[r2SCAN meta-GGA] Hf1 N2 Ti1 [P4/mmm, no. 123], under uniaxial strain of +0.8% in the [110] direction (remark: without LO-TO splitting): highest optical phonon frequency at Γ = 569 1/cm
[PET-OMat-S (machine-learned potential)] Hf3 Nb3 Sb1 Sn1 [R3, no. 146] (remark: without LO-TO splitting): highest optical phonon frequency at Γ = 217 1/cm
[DFT (PBEsol)] Zr2Fe [I4/mcm] (remark: without LO-TO splitting): highest optical phonon frequency at Γ = 254 1/cm
[MACE-MPA-0 (machine-learned potential)] Ir2 Nb1 O8 Ru1 [Cmmm, no. 65] (remark: without LO-TO splitting): highest optical phonon frequency at Γ = 691 1/cm
[PET-MAD-S 1.6 (machine-learned potential)] C1 Nb1 Ru1 [P-62m, no. 189] (remark: without LO-TO splitting): highest optical phonon frequency at Γ = 440 1/cm
[EAM (force field)] MgCu2 Laves phase, at 20 gigapascals (remark: without LO-TO splitting): highest optical phonon frequency at Γ = 376 1/cm
[MACE-MPA-0 (machine-learned potential)] Li1 Na1 O6 Ta2 [Cmmm, no. 65] (remark: without LO-TO splitting): highest optical phonon frequency at Γ = 896 1/cm
[AM05] Hg5STe4 [I4/mmm] (remark: without LO-TO splitting): highest optical phonon frequency at Γ = 228 1/cm
[DFT (PBEsol)] gamma-Si3N4 [Fd-3m, no. 227] (remark: without LO-TO splitting): highest optical phonon frequency at Γ = 955 1/cm; vs measured: Si3N4 (P63/m): highest zone-centre phonon 1047 cm⁻¹ (Raman)
[PET-OMat-S (machine-learned potential)] Cd1 Cu1 [Pm-3m, no. 221], in the CuZn lattice (remark: without LO-TO splitting): highest optical phonon frequency at Γ = 250 1/cm
[SevenNet-l3i5 (machine-learned potential)] K1 La1 O6 Zr2 [Imm2, no. 44] (remark: without LO-TO splitting): highest optical phonon frequency at Γ = 760 1/cm
[MACE-MPA-0 (machine-learned potential)] HfMoN2 [Pmmn] (remark: without LO-TO splitting): highest optical phonon frequency at Γ = 458 1/cm
[PET-OMat-S (machine-learned potential)] Ga2 Mn1 Si1 [Fm-3m, no. 225] (remark: not the ground state; without LO-TO splitting): highest optical phonon frequency at Γ = 159 1/cm
[PET-OMAD-S (machine-learned potential)] CuAu-ordered GaInSb2 [P-4m2] (remark: without LO-TO splitting): highest optical phonon frequency at Γ = 199 1/cm
[MACE-MPA-0 (machine-learned potential)] O2 Zr1 [P4_2/nmc, no. 137], under uniaxial strain of -1.2% in the [001] direction (remark: without LO-TO splitting): highest optical phonon frequency at Γ = 604 1/cm; vs measured: unstrained O2 Zr1 (tetragonal, P42/nmc): highest zone-centre phonon 648 cm⁻¹ (powder, Raman spectroscopy)
[MACE-MPA-0 (machine-learned potential)] Cu1 Fe1 [R-3m, no. 166] (remark: without LO-TO splitting): highest optical phonon frequency at Γ = 245 1/cm